{"formula": "triclinic Ca2Sb2O6(O2)", "sg": "P-1, No. 2", "xc": "r2SCAN meta-GGA", "bulk modulus [GPa]": 102}
{"formula": "tetragonal CaGeSe2", "sg": "P4/mmm, No. 123", "xc": "r2SCAN meta-GGA", "bulk modulus [GPa]": 57}
{"formula": "monoclinic Y4Ni2SnGe4", "sg": "C2/m, No. 12", "xc": "r2SCAN meta-GGA", "bulk modulus [GPa]": 93}
{"formula": "trigonal ordered Ge0.125Si0.875O2", "sg": "P3121, No. 152", "xc": "r2SCAN meta-GGA", "bulk modulus [GPa]": 40}
{"formula": "orthorhombic tin(II) sulfide (SnS)", "sg": "Amm2, No. 38", "xc": "r2SCAN+rVV10", "bulk modulus [GPa]": 26, "measured": "SnS (Pnma): bulk modulus = 36.6 GPa (synchrotron powder XRD under pressure)"}
{"formula": "trigonal YSc3Al8", "sg": "P3m1, No. 156", "xc": "r2SCAN meta-GGA", "bulk modulus [GPa]": 92}
{"formula": "CaRu2Al10", "sg": "Cmcm", "xc": "r2SCAN meta-GGA", "bulk modulus [GPa]": 115}
{"formula": "orthorhombic nickel sulphate (NiSO4)", "sg": "Pmn21, No. 31", "xc": "r2SCAN+U", "bulk modulus [GPa]": 95}
{"formula": "triclinic C8H32N4O16P4", "sg": "P-1, No. 2", "xc": "r2SCAN+rVV10", "bulk modulus [GPa]": 18}
{"formula": "tetragonal MnPd9Pt2", "sg": "P4/mmm, No. 123", "xc": "r2SCAN meta-GGA", "bulk modulus [GPa]": 189}
{"formula": "Mn2FeTaO6", "sg": "R3", "xc": "r2SCAN+U", "bulk modulus [GPa]": 182}
{"formula": "orthorhombic TiNbB2", "sg": "Amm2, No. 38", "xc": "r2SCAN meta-GGA", "bulk modulus [GPa]": 244}
{"formula": "C16H20CuN4O6", "sg": "P-1", "xc": "r2SCAN+rVV10", "bulk modulus [GPa]": 20}
{"formula": "monoclinic Ni4CuSn", "sg": "C2/m, No. 12", "xc": "r2SCAN meta-GGA", "bulk modulus [GPa]": 187}
{"formula": "orthorhombic Hf3IrN", "sg": "Cmcm, No. 63", "xc": "r2SCAN meta-GGA", "bulk modulus [GPa]": 201}
{"formula": "monoclinic BiNi2BP2O10", "sg": "P21/m, No. 11", "xc": "r2SCAN+U", "bulk modulus [GPa]": 121}